Within r²SCAN, Be6Al6C3Se5S4 (P2, No. 3) is found to have a bulk modulus K of 98 GPa.
Within PBEsol, TiBeGe (P63/mmc) is found to have a theoretical band gap Eg of 0.00 eV.
RbAuZn (P-3m1, No. 164) (spin-orbit: if heavy) was studied in the Boltzmann equation for a metal (r²SCAN, scaled by Ziman's formula, with PBEsol's spin-orbit correction), where its phonon-limited resistivity at 77 K from the Ziman formula (r2SCAN, including any spin-orbit correction) equals 8.42 μΩ-cm.
CuTeCl5 (P-1) was studied in r²SCAN+U+rVV10, where its bulk modulus K equals 18 GPa.
Within r²SCAN+U, gadolinium titanium tantalate (Pna21, No. 33) is found to have a modulus of rigidity (G) of 98 GPa and an E-modulus of 251 GPa.
Pb2Bi2O7 (Cc) was studied in r²SCAN, where its mass density equals 9.05 g/cc, its formation energy ΔEcp relative to the most competing phases equals 64 meV/atom and its cohesive energy of the solid equals 3.80 eV atom⁻¹.
Within r²SCAN, wurtzite LaN (P63mc) is found to have a bulk modulus K of 89 GPa. In experiments on LaN (Fm-3m), the bulk modulus is 135.5 GPa (powder, high-pressure XRD).
Within HSE06, cadmium tellurite (Pbca, No. 61) is found to have a theoretical band gap Eg of 4.79 eV. Experiment gives CdTeO3 (phase not stated) a band gap of 3.9 eV (direct).
Within r²SCAN, NaIrO2 (R-3m, No. 166) is found to have a bulk modulus K of 132 GPa.
LiTmMgS3 (Imm2, No. 44) was studied in r²SCAN+rVV10, where its bulk modulus K equals 70 GPa.
Within r²SCAN, the (10-12) surface of DyZrB4 (P6/mmm) is found to have a specific surface energy of 2.41 J/m2.
Within r²SCAN, Li4MoO5 (P-1, No. 2) is found to have a net magnetization of 0.00 μ_B/atom.
The (20-25) surface of NF3 (R3c) was studied in r²SCAN+rVV10, where its specific surface energy equals 0.07 J/m2.
Within r²SCAN+rVV10, the (103) surface of Sr2BiF2 (I4/mmm, No. 139) is found to have a work function Φ of 3.24 eV.
barium triselenide (P-421m, No. 113) (temperature: 300) was studied in derived from AMSET without the carriers' screening of phonons (r²SCAN's bands fitted to HSE06's, with spin-orbit coupling), and from the phonons' Boltzmann equation (r²SCAN+rVV10), where its dimensionless figure of merit at 600 K, optimised over electron concentration, with the phonon thermal conductivity scaled from 300 K equals 0.36.
Within r²SCAN, CsNaV2O6 (C2/c, No. 15) is found to have a bulk modulus K of 30 GPa.
Within r²SCAN, SrMgZnN2 (P3m1, No. 156) is found to have a mass density of 4.93 g/cc, a formation energy ΔEcp relative to the most competing phases of 22 meV/atom and a cohesive energy of the solid of 3.59 eV atom⁻¹.
Within a switching path (energies and Berry phases in r²SCAN+U), bismuth zinc titanate (I4mm, No. 107) is found to have an intrinsic coercive electric field Ec of 34.9 MV/cm.
Tl2CaTe2 (R-3m, No. 166) was studied in G0W0 with spin-orbit coupling, where its theoretical band gap Eg equals 1.24 eV.
The (100) surface of SrNbO3 (Imma, No. 74) was studied in r²SCAN, where its specific surface energy equals 1.55 J/m2.
Ga3AlP4 (P-43m) was studied in r²SCAN, where its formation enthalpy equals -0.58 eV atom⁻¹.
Within r²SCAN+U, manganese niobate (P42/mnm, No. 136) is found to have a formation enthalpy of -2.82 eV atom⁻¹.
Within r²SCAN, ErSiS (P3m1, No. 156) is found to have a color coordinate difference a* − b* of 22.
BaAu2O2 (I41/amd, No. 141) was studied in an optimally tuned hybrid (PBE-based, with a spin-orbit correction), where its theoretical lowest direct band gap minus fundamental band gap from the optimally tuned hybrid equals 0.00 eV.
Sc3Mg7N2 (P-3m1) was studied in r²SCAN, where its r2SCAN electron-phonon resistivity at 300 K in the lowest-resistivity direction equals 10.49 μΩ-cm, its r2SCAN electrical resistivity anisotropy ratio (max/min) equals 7.77, its electrical resistivity due to phonon scattering at 77 K, calculated with Ziman's formula and the r2SCAN functional equals 1.48 μΩ-cm, its temperature coefficient of the phonon-limited resistivity at 300 K in r2SCAN equals 0.406 % per K, its τ_Drude (300 K, r2SCAN) equals 19.9 fs and its unscreened plasma frequency ωp from the r²SCAN functional equals 4.07 eV.
Within r²SCAN, niobium oxytrifluoride (Cc, No. 9) is found to have a maximum electromechanical coupling coefficient k_t² of 6.0 %, a largest d33 over all crystal orientations of 25.9 pC/N, a maximum longitudinal piezoelectric constant e33 of 0.78 C/m2, a max. clamped-film piezoelectric constant e31,f of 0.79 C/m2, a largest g33 over all crystal orientations of 424.4 mV m/N and a (e31,f²/ε)_max of 12.2 GPa.
The (111) surface of Li2ZnAl2(CN2)5 (C222) was studied in r²SCAN (remark: may be polar), where its specific surface energy equals 0.74 J/m2.
NaLiCa4Sb2O2 (Pmm2) was studied in HSE06 with spin-orbit coupling where it matters, over all directions, where its CBM effective mass equals 0.35 m0.
Within r²SCAN, LuCuZnAs2 (P2/m, No. 10) is found to have a modulus of rigidity (G) of 46 GPa and an E-modulus of 119 GPa.
CuGaSnTe4 (I-4, No. 82) (temperature: 300) was studied in derived from AMSET without the carriers' screening of phonons (r²SCAN's bands fitted to HSE06's, with spin-orbit coupling), and from the phonons' Boltzmann equation (r²SCAN), where its dimensionless figure of merit at 600 K, optimised over electron concentration, with the phonon thermal conductivity scaled from 300 K equals 0.51.
Within the bands' velocities (r²SCAN, with PBEsol's spin-orbit correction), TiTa5Re4 (P4/mmm, No. 123) (spin-orbit: if heavy) is found to have a plasma frequency (r2SCAN, with any SOC correction) of 4.64 eV.
Within r²SCAN, BeAlRhSe4 (Imma) is found to have a frequency shift per unit pressure of the highest Gamma-point phonon of 9.49 cm⁻¹ per GPa, a mode Grüneisen parameter of the highest-frequency zone-center phonon of 1.84, a Raman pressure coefficient ∂ω/∂p (highest-frequency Raman line) of 9.49 cm⁻¹ per GPa, a γ_min for Γ-point modes with ω > 50 cm⁻¹ of -0.32, a bulk modulus under hydrostatic pressure of 88 GPa and a highest Γ-point phonon frequency without LO–TO splitting of 453 cm^-1.